compound; symmetry; case; functional; remark; result; lab value
Si; Ia-3; -; SCC-DFTB (tight binding); -; "G_H 55.54 GPa; Young's modulus (Voigt–Reuss–Hill average) 140.7 GPa; energy difference ΔE relative to the diamond-type (A4) structure 202.7 meV atom⁻¹; Poisson's ratio (Voigt–Reuss–Hill average) 0.267; Vickers hardness predicted by an empirical model 8.386 GPa; longitudinal sound speed in the polycrystalline material 8.327 km s⁻¹"; "Si (Fd-3m): shear modulus = 66.2 GPa, Poisson's ratio = 0.23 (substrate, approximate), longitudinal speed of sound = 8.43 km/s (approximate); Si (diamond, Fd-3m): Knoop hardness = 1150 kgf/mm², or 11.28 GPa (300 K); Si (phase not stated): Young's modulus = 165 GPa (melt-infiltrated phase in composite matrix, nanoindentation)"
Mn2AuZn; P4/mmm; -; DFT (PBE); -; magnetic moment 0.00 Bohr magnetons per atom; -
WTiSi4; C2/m; -; DFT (LDA); -; mean distance between the titanium site and the 10 closest atoms 2.620 Å; -
CoNiGeSi; P21/m; -; DFT (PBEsol); -; mean atomic volume 12.3 Å^3/atom; -
Ni2Cu5; C2/m; ε_biax = +1.2% in the (001) plane; EAM (force field); -; mean atomic volume 11.7 Å^3/atom; -
TiCl4; P2/c; same cell size and shape as ZrCl4; optB88-vdW; -; computed lowest direct bandgap 2.364 eV; -
YCI; -; two-dimensional crystal; DFT (LDA); -; "unit-cell edge length a 3.809 Å; unit cell dimension b 7.117 Å; average nearest-neighbor distance 2.224 Å; thickness between the outermost atoms 6.859 Å; distance from carbon to the closest atom in its first coordination shell 1.318 Å; distance from C to its farthest first-shell neighbor 1.318 Å"; -
Ta4HfC5; C2/m; -; PET-OMAD-S (machine-learned potential); -; formation energy -0.78 eV per atom; -
MgO; -; two-dimensional crystal; DFT (LDA); -; EA 2.24 eV; -
Pt3Ge; Pm-3m; same cell size and shape as Pt3Sn; PET-OMAD-S (machine-learned potential); -; "G_H 35.35 GPa; Young's modulus (Voigt–Reuss–Hill average) 98.36 GPa; single-crystal elastic constant C11 197.8 GPa; single-crystal elastic constant C12 127.5 GPa; single-crystal elastic constant C44 35.46 GPa; Poisson's ratio (Voigt–Reuss–Hill average) 0.391"; -
ordered W0.75Mo0.25S2; P-6m2; +2.25% shear deformation between [1-100] and [0001]; PBE+D3(BJ); doubtful; electron effective mass m* 0.56 m_0; -
Ba3CrO5; I4/mcm; -; PBE+U; -; magnetic moment 0.00 Bohr magnetons per atom; -
ScGaAlN3; P3m1; -; DFT (PBEsol); -; "single-crystal elastic constant C33 350.6 GPa; single-crystal elastic constant C44 27.66 GPa"; -
PtAgCuIn; Pmmm; -; DFT (PBEsol); -; mean atomic volume 15.7 Å^3/atom; -
Ga4O; P-43m; -; DFT (LDA); -; DOS near E_F (about ±0.2 eV) 0.576 states/eV per atom; -
BaCaW2O8; I-4; -; HSE06@PBE; -; computed lowest direct bandgap 6.021 eV; -
Sr2MnSnO6; I4/m; -; DFT (PBE); -; highest spin moment of any atom 2.772 Bohr magnetons; -
Nb3V2N5; I4/mmm; -1.5% biaxial strain parallel to (001), zero out-of-plane strain; PET-OMat-S (machine-learned potential); -; "strain energy E_s 11.07 meV atom⁻¹; average in-plane stress (tensile positive) -12.04 GPa"; -
LuAlO3; P63/mmc; -; DFT (r2SCAN); -; computed bandgap energy 4.22 eV; -
Ca3CTe; Pm-3m; -2.25% [001] uniaxial strain, lateral dimensions fixed; PET-MAD-S 1.6 (machine-learned potential); -; "strain energy E_s 4.661 meV atom⁻¹; axial stress under uniaxial loading (tensile positive) -2.773 GPa"; -
AuGaPAs; R3m; -; PET-MAD-S 1.6 (machine-learned potential); -; lowest zone-center optical phonon frequency (negative if imaginary) 63.07 cm^-1; -
SrCa2F6; I4/mmm; ε_biax = +1% in the (001) plane; r2SCAN+D3(BJ); -; "lowest zone-center optical phonon frequency (negative if imaginary) 103.5 cm^-1; ε_∞ (isotropic average) 2.181; directionally averaged long-wavelength refractive index 1.477; birefringence Δn (n_e − n_o) -0.003"; -
RbCdSb; P4/nmm; -; DFT (r2SCAN); -; lowest zone-center optical phonon frequency (negative if imaginary) 35.48 cm^-1; -
PbCdBr4; P2/m; -; GLLB-SC; -; electron effective mass m* 0.92 m_0; -
MgAu2CrF7; Imma; -; PBE+U; -; highest spin moment of any atom 2.910 Bohr magnetons; -
α-quartz SiO2; -; uniaxial strain ε = -1% along [0001]; Vashishta (force field); -; mean atomic volume 12.5 Å^3/atom; unstrained SiO2 (P3221): volume = 12.55 Å³/atom (diffraction)
Ca2SbCl; P3m1; -; DFT (PBEsol); -; static dielectric constant κ 11.1; -
P; -; two-dimensional crystal, uniaxial strain ε_xx = +1.6%, x ∥ shortest lattice vector; RPBE; -; "strain energy E_s 2.725 meV atom⁻¹; in-plane uniaxial stress (+ tensile, − compressive) 1.370 N/m"; -
Cu2SSe; P3m1; at 10 GPa; DFT (PBE); -; mean atomic volume 16.8 Å^3/atom; -
ordered In0.25Ga0.25Al0.5P; R3m; ε_biax = +0.75% in the (10-10) plane; GFN1-xTB (tight binding); -; mean atomic volume 23.0 Å^3/atom; -
MgCdZn2O4; P3m1; P3m1 order with 30% unlike pairs; MACE-MPA-0 (machine-learned potential); -; "single-crystal elastic constant C44 25.74 GPa; highest Gamma-point phonon wavenumber of the calculated cell 552.2 cm^-1; total energy with respect to the P3m1 configuration with 20% unlike-atom pairs -2.089 meV atom⁻¹"; -
K3CoTi7O17; Cm; -; PBE+U; -; magnetic moment 0.00 Bohr magnetons per atom; -